DFT results

Nd4Si2O7Se3 (space group I41/amd); DFT-r2SCAN (remark: without LO-TO splitting); top optical phonon: 1002 cm⁻¹
Fe2Cu2Ge4O13 (space group P2_1/m); r2SCAN+U (remark: without LO-TO splitting); top optical phonon: 1010 cm⁻¹
NaUO5B (space group Pbcm); DFT-r2SCAN (remark: without LO-TO splitting); top optical phonon: 1406 cm⁻¹
LiIO3 (space group Pna2_1); DFT-r2SCAN (remark: without LO-TO splitting); top optical phonon: 860 cm⁻¹ [experimental value: LiIO3 (P63): highest zone-centre phonon = 848 cm⁻¹ (single crystal, E1 polar mode, Raman)]
NbCoSr2O6 (space group Fm-3m); r2SCAN+U (remark: without LO-TO splitting); top optical phonon: 845 cm⁻¹
Cr2La2BaO7 (space group I4/mmm); r2SCAN+U (remark: without LO-TO splitting); top optical phonon: 631 cm⁻¹
Co3AgBa2F12 (space group C2/m); r2SCAN+U (remark: without LO-TO splitting); top optical phonon: 638 cm⁻¹
BeTe (space group R-3m); r2SCAN+rVV10 (remark: without LO-TO splitting); top optical phonon: 471 cm⁻¹ [experimental value: BeTe (F-43m): highest zone-centre phonon = 461 cm⁻¹ (film, Raman scattering)]
TaGaCaO5 (space group C2/c); DFT-r2SCAN (remark: without LO-TO splitting); top optical phonon: 910 cm⁻¹
BaSn(BO3)2 (space group R-3); DFT-r2SCAN (remark: without LO-TO splitting); top optical phonon: 1239 cm⁻¹
trirutile Li2GeF6; DFT-r2SCAN (remark: without LO-TO splitting); top optical phonon: 676 cm⁻¹
MgBa2TeO6 (space group Fm-3m); DFT-r2SCAN (remark: without LO-TO splitting); top optical phonon: 717 cm⁻¹ [experimental value: highest zone-centre phonon = 724 cm⁻¹ (powder, Raman)]
rhombohedral BiI3 (space group R-3); r2SCAN+rVV10 (remark: without LO-TO splitting); top optical phonon: 139 cm⁻¹
ZnNi2Ge (space group Fm-3m); DFT-r2SCAN (remark: without LO-TO splitting); top optical phonon: 218 cm⁻¹
C12H8S4 (space group P-1); r2SCAN+rVV10 (remark: without LO-TO splitting); top optical phonon: 3183 cm⁻¹
MgGeN2 (space group Cm); DFT-r2SCAN (remark: without LO-TO splitting); top optical phonon: 809 cm⁻¹